Simulation summary

When Sn2In2Ag3 (I4mm) ((001)-plane biaxial strain: +2%, cell clamped out of plane) is calculated with DFT-LDA, the average DOS within approximately ±0.2 eV of the Fermi level is 0.330 states/eV per atom.
When InAuTi6 (Pm-3) (at p = 1.5 GPa) is calculated with r2SCAN+SOC (remark: doubtful: the average over energy may be far from the value at the Fermi level itself, and can even change the other way), the average DOS within approximately ±0.2 eV of the Fermi level is 0.935 states/eV per atom.
We ran DFT (PBEsol) on Al3CoMn2 (P4/mmm) ((001)-plane biaxial strain: +3%, cell clamped out of plane) and found that its average DOS within approximately ±0.2 eV of the Fermi level is 0.504 states/eV per atom, its spin polarisation of the electronic states near the Fermi level is -30.39 %, its maximum local spin moment is 2.340 μ_B, its magnetocrystalline anisotropy energy (positive for an easy axis) is 0.119 meV/atom, its K_MCA (> 0 for an easy axis) is 1.474 MJ/m³ and its orbital magnetic moment of the most magnetic element is 0.031 μ_B.
When Ni2YP2 (P4/nmm) (at the lattice parameters of YIr2P2) is calculated with DFT (PBEsol), the average DOS within approximately ±0.2 eV of the Fermi level is 0.407 states/eV per atom.
We ran MS-B86bl on ScTe2 (Immm) (+0.5% uniaxial strain along [010]) and found that its average DOS within approximately ±0.2 eV of the Fermi level is 0.313 states/eV per atom.
When CoRu3 (Pmm2) is calculated with r2SCAN meta-GGA, the average DOS within approximately ±0.2 eV of the Fermi level is 0.959 states/eV per atom, the mean magnitude of the group velocity on the Fermi surface is 3.972 10⁵ m/s, the spin polarisation of the electronic states near the Fermi level is -1.43 % and the maximum local spin moment is 1.397 μ_B.
We ran DFT (PBEsol) on MoNb7 (P4/mmm) (-0.75% (110) biaxial strain) and found that its average DOS within approximately ±0.2 eV of the Fermi level is 1.231 states/eV per atom, its strain energy is 1.213 meV/atom and its mean in-plane normal stress in the tension-positive convention is -1.370 GPa.
When Sn2Ni3Co3 (Pm) is calculated with HISS, the average DOS within approximately ±0.2 eV of the Fermi level is 0.263 states/eV per atom, the spin polarisation of the electronic states near the Fermi level is -2.98 % and the maximum local spin moment is 1.890 μ_B.
When MnNiSrGe2 (I-4m2) (-0.5% (110) biaxial strain) is calculated with DFT (PBEsol), the average DOS within approximately ±0.2 eV of the Fermi level is 0.668 states/eV per atom, the spin polarisation of the electronic states near the Fermi level is 9.70 %, the maximum local spin moment is 2.707 μ_B, the strain energy is 0.379 meV/atom and the mean in-plane normal stress in the tension-positive convention is -0.610 GPa.
When AlCoFe2C (P4/mmm) (at p = 6 GPa) is calculated with OFR2, the average DOS within approximately ±0.2 eV of the Fermi level is 0.761 states/eV per atom, the spin polarisation of the electronic states near the Fermi level is -38.50 % and the maximum local spin moment is 0.974 μ_B.
When In4BAs3Sb2 (Cm) (at the lattice parameters of Ga4BAs3Sb2) is calculated with r2SCAN meta-GGA, the average DOS within approximately ±0.2 eV of the Fermi level is 0.023 states/eV per atom.
We ran SG4 on SnPt2STe4Se (Cm) (+3% shear strain between [001] and [010]) and found that its average DOS within approximately ±0.2 eV of the Fermi level is 0.209 states/eV per atom.
We ran optB88-vdW on NiAs-type AlAs (P63/mmc) and found that its average DOS within approximately ±0.2 eV of the Fermi level is 0.205 states/eV per atom and its mean magnitude of the group velocity on the Fermi surface is 6.607 10⁵ m/s.
When HfNiGe2 (Pmn21) is calculated with WC, the average DOS within approximately ±0.2 eV of the Fermi level is 0.407 states/eV per atom.
When Sc6CSb (R-3) (at the lattice parameters of Ti6CSb) is calculated with r2SCAN+SOC, the average DOS within approximately ±0.2 eV of the Fermi level is 0.835 states/eV per atom.
We ran vdW-DF-cx on TiMoTe4 (P2/m) and found that its average DOS within approximately ±0.2 eV of the Fermi level is 0.748 states/eV per atom.
We ran r2SCAN meta-GGA on a sheet of TaS2 and found that its average DOS within approximately ±0.2 eV of the Fermi level is 0.767 states/eV per atom.
We ran HSE06 hybrid DFT on Sc2Mg3Ge (Pm) (on the lattice of Sc2Pb3Ge) and found that its average DOS within approximately ±0.2 eV of the Fermi level is 0.374 states/eV per atom.
We ran BLYP on Cu3Ti2 (P4/nmm) and found that its average DOS within approximately ±0.2 eV of the Fermi level is 0.496 states/eV per atom, its spin polarisation of the electronic states near the Fermi level is -5.61 % and its maximum local spin moment is 0.280 μ_B.
We ran r2SCAN meta-GGA on CuSn3O4 (I4mm) (remark: not the ground state) and found that its average DOS within approximately ±0.2 eV of the Fermi level is 0.198 states/eV per atom, its spin polarisation of the electronic states near the Fermi level is -35.79 % and its maximum local spin moment is 0.630 μ_B.
We ran DFT (PBEsol) on face-centered cubic molybdenum and found that its average DOS within approximately ±0.2 eV of the Fermi level is 1.264 states/eV per atom, its mean magnitude of the group velocity on the Fermi surface is 5.586 10⁵ m/s and its structural energy difference ΔE relative to the bcc phase is 429.8 meV/atom.
When AlCo2Ta (Fm-3m) (-1% (001) biaxial strain) is calculated with MVS, the average DOS within approximately ±0.2 eV of the Fermi level is 0.206 states/eV per atom, the mean magnitude of the group velocity on the Fermi surface is 4.472 10⁵ m/s, the spin polarisation of the electronic states near the Fermi level is 99.22 % and the maximum local spin moment is 1.174 μ_B. As measured, unstrained AlCo2Ta (Fm-3m) has an ordered moment of 0.75 μB (for Co).
When ZnHg2Se3 (P-3m1) is calculated with DFT-LDA, the average DOS within approximately ±0.2 eV of the Fermi level is 0.433 states/eV per atom.
We ran DFT-LDA on VMgN2 (P63/mmc) and found that its average DOS within approximately ±0.2 eV of the Fermi level is 0.602 states/eV per atom, its spin polarisation of the electronic states near the Fermi level is -11.23 % and its maximum local spin moment is 0.298 μ_B.